Calculated properties

Ca2BiI (space group R-3m), neutral V_{I} center, 28-atom cell, from the pure elements
functional: HSE06
remark: doubtful: it includes the strain energy of another functional's geometry
ΔEf: 3.7 eV

NbNO (space group C2/m)
functional: r2SCAN
remark: doubtful
directionally averaged hole effective mass (harmonic mean): 1.981 m₀

Sn3Ge13 (space group Cm)
functional: r2SCAN
a: 7.149 Å
b-axis length: 4.128 Å
c-axis length: 27.33 Å

YNi4P2 (space group P42/mnm), (001) surface, 5.3 Å film
functional: PBEsol
work function φ: 4.1 eV

BaY3Ru (space group P63/mmc), (10-10) surface, 20.2 Å film
functional: r2SCAN+rVV10+SOC
remark: doubtful: it includes the strain energy of another functional's geometry
surface energy γ: 0.7 J/m²

TiO2(001) surface (space group Pnma), 18.1 Å film
functional: HSEsol
calculated bandgap: 4.1 eV
measured: bulk TiO2 (phase not stated): band gap 3.3 eV

CuSbTe (space group Pnma), (001) surface, 9.0 Å film
functional: LDA
work function φ: 4.9 eV

Sn3Ge3Se5Te (space group P3m1), Sb_{Sn} center (site 2 of 3), 1 in 9
functional: r2SCAN+rVV10
calculated highest occupied to lowest unoccupied eigenvalue gap: 0.000 eV

Sn4Ge3Si3 (space group Imm2), As_{Sn} center (site 2 of 4), 25% As
functional: r2SCAN
density of states within about 0.4 eV of the Fermi energy: 0.209 states/eV per atom

Mg3ZnAl(110) surface (space group C2/m), 4.2 Å film
functional: r2SCAN+D3(BJ)
remark: doubtful
density of states within about 0.2 eV of the Fermi energy: 0.563 states/eV per atom

CuIn5(100) surface (space group I4/mcm), 3.5 Å film
functional: WC
remark: doubtful
density of states within about 0.2 eV of the Fermi energy: 0.390 states/eV per atom

La3YCu4S4Te4 (space group P1)
functional: r2SCAN
directionally averaged hole effective mass (harmonic mean): 0.418 m₀
VRH shear modulus G: 33.60 GPa
Hill Young's modulus EH: 86.14 GPa
energy relative to the composition-weighted average of YCuSTe and LaCuSTe in their P21/c forms: 2.180 meV per atom
Hill-averaged Poisson ratio: 0.282
longitudinal acoustic velocity (polycrystalline average): 4.209 km s⁻¹

Rb2LiLuCl6 (space group Fm-3m)
functional: MACE-MPA-0 (machine-learned potential)
bulk modulus K: 20 GPa

Nb2Cu3Al(10-10) surface (space group P6_3/mmc), 8.5 Å film
functional: HSE06
density of states within about 0.2 eV of the Fermi energy: 0.452 states/eV per atom
near-EF spin polarization: 3.32 %
maximum site-projected spin moment: 0.501 Bohr magnetons

CrCo7Rh (space group Imm2)
functional: r2SCAN
remark: doubtful
density of states within about 0.4 eV of the Fermi energy: 0.917 states/eV per atom

In3TiGa5Sb9 (space group Cc), far pair
functional: r2SCAN
total magnetic moment per cell: 2 Bohr magnetons
maximum site-projected spin moment: 0.941 Bohr magnetons
energy change ΔE on forming the pair from isolated defects: 0.010 eV

AgHg2BSe4 (space group I-4), Au substituting for Ag, 1 in 4
functional: r2SCAN+D3(BJ)
remark: doubtful: it includes the strain energy of another functional's geometry
substitutional energy: 0.6 eV

Sc2Co2Zn, (100) film, about 10 Å thick (on the ordered crystal's own axes), with Mn for the outermost Co
functional: PBEsol
calculated bandgap: 0.0 eV

Sn5Ge7 (space group P3m1), neutral V_{Ge} center (site 2 of 7), 36-atom cell
functional: HSE06
remark: doubtful: the moment doesn't fit the electron count, so bands are partly filled on this k-mesh
calculated highest occupied to lowest unoccupied eigenvalue gap: 0.000 eV
total magnetic moment per cell: 1 Bohr magnetons
maximum site-projected spin moment: 0.077 Bohr magnetons

Zr5Se4 (space group I4/m)
functional: BEEF-vdW
remark: doubtful: it includes the strain energy of another functional's geometry
ΔEf: -1.1 eV atom⁻¹

CaSnO3 (space group Cmcm), (110) surface, 9.0 Å film
functional: LDA
calculated bandgap: 1.5 eV
measured: bulk CaSnO3 (Pnma): band gap 4.4 eV (powder, diffuse reflectance)

In5NP2As2(010) surface (space group Cm), 8.2 Å film
functional: HSE06
calculated Eg^dir: 1.530 eV

Co3PdNi2 (space group P3m1), (11-20) surface, 6.3 Å film
functional: PBEsol
work function φ: 4.6 eV

Au3CuIn (space group P2_1/c)
functional: PET-MAD-S 1.6 (machine-learned potential)
bulk modulus K: 104 GPa

CsMgP (space group P4/nmm)
functional: PET-OMat-S (machine-learned potential)
atomic volume: 30 Å³ per atom

Mo3Pt2Cu3 (space group P-4m2), neutral V_{Cu} center (next to 4 Cu, 4 Mo and 4 Pt), 32-atom cell, from the pure elements
functional: PBEsol
ΔEf: 1.4 eV

rhombohedral Sb (space group R-3m)
functional: MN12-SX
density of states within about 0.4 eV of the Fermi energy: 0.099 states/eV per atom

TiCoP(001) surface (space group Pnma), 10.2 Å film
functional: HISS
work function φ: 3.5 eV

Ti2TaMo2 (space group R-3m), neutral V_{Ti} center, 35-atom cell
functional: HSE06
density of states within about 0.4 eV of the Fermi energy: 0.775 states/eV per atom

K3V5O14 (space group P31m), P_{O} center (site 1 of 4), 1 in 28
functional: r2SCAN
calculated largest spacing between adjacent energy levels near the Fermi level: 0.910 eV
calculated highest occupied to lowest unoccupied eigenvalue gap: 0.000 eV

BaGa3Al4 (space group P4/mmm), neutral H interstitial, 32-atom cell, from the pure elements
functional: PET-OMat-S (machine-learned potential)
ΔEf: 0.6 eV

Pd5Al3 (space group Pbam), Sn_{Al} center (8-fold site), 1 in 12
functional: r2SCAN+SOC
density of states within about 0.4 eV of the Fermi energy: 0.337 states/eV per atom